DFT results

Compound  Space group  System  Method  Remark  Result  experimental value
alpha-CaF2  -  under biaxial strain of +2% in the (001) plane  SevenNet-0+D3(BJ) (machine-learned potential)  -  wavenumber of the lowest-lying optical phonon at the Brillouin zone centre (negative if imaginary) 196.3 cm-1  -
CdZn2S3  P3m1, trigonal  -  GGA-PBEsol  -  stiffness matrix element C33 132.2 GPa; stiffness matrix element C44 22.54 GPa; Poisson's ratio (Hill) 0.334; isotropic aggregate VP 4.871 km/s; transverse wave speed cT in a polycrystalline solid 2.430 km/s; Debye temperature from elastic constants 294.5 K  -
Sc3In2AlN6  P3m1, trigonal  -  GW (G0W0 from PBE)  -  calculated lowest direct bandgap 2.324 eV  -
Pb3SnNb2O9  P4/mmm, tetragonal  using the Pb3SnTi2O9 cell parameters  vdW-DF-cx  -  D(E) averaged from about 0.4 eV below to about 0.4 eV above EF 0.270 states/eV per atom  -
InGa3Al2As6  Cm, monoclinic  -  WC  -  conduction-band effective mass 0.05 m_e  -
La2RuAlO6  P4/mmm, tetragonal  -  GGA-PBE  -  average volume per atom 11.8 A^3/atom  -
VBr2  P-3m1  -  PBE+D3(BJ)  not the ground state  average volume per atom 24.9 A^3/atom  -
YSc2N3  Immm  +1% uniaxial strain along [100]  GGA-PBEsol  -  longest Sc bond length in the first coordination shell 2.319 Å; mean transverse normal strain -0.193 %  -
Cu2NiSn  Amm2, orthorhombic  -  PET-OMat-S (machine-learned potential)  -  Voigt–Reuss–Hill shear modulus 47.55 GPa; E_VRH 126.7 GPa  -
MnFePtNi  Pmm2, orthorhombic  under biaxial strain of +2% in the (010) plane  GGA-PBE  doubtful  average volume per atom 13.4 A^3/atom  -
TiRuIrAl  P4mm, tetragonal  -  GGA-PBEsol  without LO-TO splitting  ω_max(Γ) 408 cm-1  -
cinnabar-type HgSe  -  under biaxial strain of +1.5% in the (10-10) plane  HSE06@PBE  -  calculated energy band gap 1.06 eV  unstrained HgSe (F-43m): band gap = 0.0 eV (zero-gap material)
KCoO2  Cmme, orthorhombic  under biaxial strain of +2% in the (110) plane  GGA-PBEsol  -  average volume per atom 14.3 A^3/atom  unstrained KCoO2 (P4/nmm): volume = 14.36 Å³/atom (diffraction)
rock salt CsCl  -  -  PBE+D3  -  calculated energy band gap 4.82 eV  CsCl (Pm-3m): band gap = 8.3 eV
AuSn2Sb2  Aea2, orthorhombic  +2% equibiaxial strain in (001), other strain components zero  optB88-vdW  doubtful  D(E) averaged from about 0.2 eV below to about 0.2 eV above EF 0.496 states/eV per atom  -
PdPt2Co3O6  C2/m, monoclinic  under biaxial strain of -1.2% in the (001) plane  GGA-PBEsol  -  longest Pt bond length in the first coordination shell 1.986 Å; relative change in the (001) interplanar spacing 0.661 %  -
tetragonal perovskite PbTiO3  -  -3% [100] uniaxial strain  PET-OMAD-S (machine-learned potential)  -  wavenumber of the lowest-lying optical phonon at the Brillouin zone centre (negative if imaginary) 97.38 cm-1  -
SiGe  Imm2, orthorhombic  -  optB88-vdW  -  average volume per atom 22.5 A^3/atom  -
beta-SnSe  Cmcm  -  LDA  -  calculated energy band gap 0.18 eV  SnSe (phase not stated): band gap = 0.9 eV (indirect, bulk)
InGa2AlP4  Amm2, orthorhombic  under biaxial strain of -3% in the (100) plane  GW (G0W0 from PBE)  -  calculated lowest direct bandgap 1.554 eV  -
rock salt ScN  Fm-3m, cubic  strained +2.25% in shear between [001] and [110]  GGA-PBEsol  -  calculated energy band gap 0.00 eV  unstrained ScN (rock salt, Fm-3m): band gap = 1.2 eV (ARPES)
TaVSe5  I4mm, tetragonal  -  HSE06  -  maximum local spin moment 1.370 μB  -
CdCrSi  C2, monoclinic  -  GGA-PBE  doubtful  D(E) averaged from about 0.2 eV below to about 0.2 eV above EF 0.583 states/eV per atom; spin polarization around the Fermi energy -15.30 %; maximum local spin moment 1.475 μB  -
FePtNi6  P4/mmm  +3% biaxial strain in the (001) plane  GGA-PBEsol  -  mean biaxial stress (tension positive) 6.585 GPa  -
beta′-AgZn  Pm-3m, cubic  -  GGA-PBE  doubtful: it includes the strain energy of another functional's geometry  relative energy vs. the P4/mmm polymorph 0.41 meV atom⁻¹  -
RhCo  R-3m, rhombohedral  -  GGA-PBE  -  D(E) averaged from about 0.2 eV below to about 0.2 eV above EF 1.487 states/eV per atom; average band velocity magnitude at EF 3.608 10⁵ m/s; spin polarization around the Fermi energy -21.33 %; maximum local spin moment 1.814 μB  -
NaCa2LaTi4O12  P-42m, tetragonal  under biaxial strain of -0.8% in the (100) plane  GGA-PBE  -  average volume per atom 11.5 A^3/atom  -
8H-ZnS  -  under biaxial strain of -1% in the (0001) plane  LDA  -  hole effective mass (harmonic mean over directions) 0.423 m_e; elastic strain energy 1.981 meV atom⁻¹; mean biaxial stress (tension positive) -1.713 GPa  unstrained ZnS (phase not stated): hole mass = 0.57 m_e (weighted average)
LiGaCl4  C2/m, monoclinic  -  MACE-MPA-0+D3(BJ) (machine-learned potential)  -  formation energy -1.54 eV per atom  -
Al  -  -  LDA  -  stiffness matrix element C44 39.62 GPa  C44 = 28 GPa (single crystal, 300 K)
Ga2InBN4  P3m1, trigonal  -  rev-vdW-DF2  -  hole effective mass (harmonic mean over directions) 0.596 m_e  -
WO3  P-421m  -  GGA-PBE  -  calculated energy band gap 1.20 eV  WO3 (phase not stated): band gap = 2.8 eV (orthorhombic)